First-principles data

DFT (r2SCAN) gives an ultrathin sheet of BiSbSeTe<sub>2</sub> (uniaxial strain of +4.5% in the sheet plane, transverse to the shortest primitive vector) an electron effective mass m* of 0.11 m₀.
DFT (PBEsol) gives InGa2Al2P5 (space group R3m) (-1.5% biaxial strain in the (11-20) plane) an electron effective mass m* of 0.36 m₀.
DFT (PBEsol) predicts that Ga<sub>6</sub>Al<sub>2</sub>P<sub>7</sub>As (space group P3m1) has an electron effective mass m* of 0.29 m₀.
DFT (PBE) predicts that an ultrathin sheet of germanium monosulfide (remark: doubtful: it relaxed to a cell whose proportions differ from the given one's by over 8%) has an electron effective mass m* of 0.31 m₀.
DFT (r2SCAN) predicts that chromium arsenate (space group Cmcm) (remark: not the ground state) has an electron effective mass m* of 0.66 m₀.
DFT (LDA) predicts that Al<sub>6</sub>N<sub>5</sub>P (space group P-6m2) has an electron effective mass m* of 0.25 m₀.
DFT (r2SCAN) gives strontium titanate (space group I4/mcm) (at the lattice parameters of SrZrO<sub>3</sub>) (remark: doubtful) an electron effective mass m* of 0.72 m₀. When unstrained SrTiO3 (I4/mcm) is measured, the electron mass is 1.5 m_e (single crystal, quantum oscillations).
DFT (r2SCAN) predicts that SnSi<sub>2</sub>O<sub>6</sub> (space group C2) (at the lattice parameters of GeSi<sub>2</sub>O<sub>6</sub>) has an electron effective mass m* of 0.54 m₀.
DFT (PBEsol) predicts that Si<sub>2</sub>GeO<sub>6</sub> (space group C222) (under biaxial strain of +2% in the (001) plane) has an electron effective mass m* of 0.53 m₀.
DFT (PBE) predicts that cubic Ba<sub>2</sub>BiSbO<sub>6</sub> (uniaxial strain ε = +1% along [111]) (remark: doubtful) has an electron effective mass m* of 0.30 m₀.
DFT (r2SCAN) predicts that NaLaHf2O6 (space group Imm2) (remark: doubtful) has an electron effective mass m* of 0.97 m₀.
DFT (PBEsol) gives BePbSSe (space group P3m1) an electron effective mass m* of 0.42 m₀.